{"compound": "GeHfO₄", "space_group": "No. 119", "method": "PET-OMat-S (machine-learned potential)", "mean atomic volume [Å³ per atom]": 12.6, "experiment": "GeHfO4 (I41/a): volume 10.34 Å³/atom (diffraction)"}
{"compound": "GeO₄Si", "space_group": "No. 173", "method": "PBE0@PBE", "calculated smallest direct gap [eV]": 6.965}
{"compound": "Cu₄Ni", "space_group": "No. 166", "system": "-2.4% uniaxial deformation along [0001]", "method": "PBEsol", "unit-cell edge length a [Å]": 2.511, "unit-cell edge length c [Å]": 29.99, "ρ [g cm⁻³]": 9.517, "average distance from each atom to its closest neighbor [Å]": 2.462, "shortest Ni–neighbor distance in the first coordination shell [Å]": 2.448, "maximum first-shell bond length around nickel [Å]": 2.511}
{"compound": "Hg₂SSe", "space_group": "No. 156", "system": "-1% isotropic strain within the (0001) plane", "method": "PBE", "mean atomic volume [Å³ per atom]": 28.6}
{"compound": "As₃GaIn₂", "space_group": "No. 119", "method": "r2SCAN+rVV10", "calculated bandgap energy [eV]": 0.00}
{"compound": "MgO₂Zn", "space_group": "No. 156", "system": "-0.75% uniaxial deformation along [11-20]", "method": "PBE", "mean atomic volume [Å³ per atom]": 12.3}
{"compound": "ZrWS2Se2", "space_group": "Pm", "method": "PBE+D3(BJ)", "ρ [g cm⁻³]": 6.660, "average distance from each atom to its closest neighbor [Å]": 2.514, "unit-cell edge length a [Å]": 5.858, "lattice constant b [Å]": 3.389, "unit-cell edge length c [Å]": 12.49, "conventional-cell β [°]": 90.01}
{"compound": "2H-SeZn", "method": "PBEsol", "remark": "without LO-TO splitting", "highest Γ-point phonon frequency [cm^-1]": 214, "experiment": "SeZn (zincblende, F-43m): highest zone-centre phonon 207 cm⁻¹ (Raman scattering)"}
{"compound": "In3Se2S", "system": "sheet", "method": "HSE06@PBE", "calculated bandgap energy [eV]": 2.30}
{"compound": "TiCrSb", "space_group": "P-62m", "method": "PBE", "mean atomic volume [Å³ per atom]": 17.7}
{"compound": "Pb₃S₂Se", "space_group": "No. 164", "system": "-0.75% uniaxial deformation along [11-20]", "method": "MACE-MPA-0 (machine-learned potential)", "E(ε) − E(0) [meV/atom]": 0.242, "applied uniaxial stress (σ > 0 for tension) [GPa]": -0.364}
{"compound": "Hg2ZnTe3", "space_group": "C2", "system": "+2% biaxial strain in the (100) plane, other dimensions held", "method": "PBEsol", "average distance from each atom to its closest neighbor [Å]": 2.689, "shortest Te–neighbor distance in the first coordination shell [Å]": 2.652, "maximum first-shell bond length around tellurium [Å]": 3.144}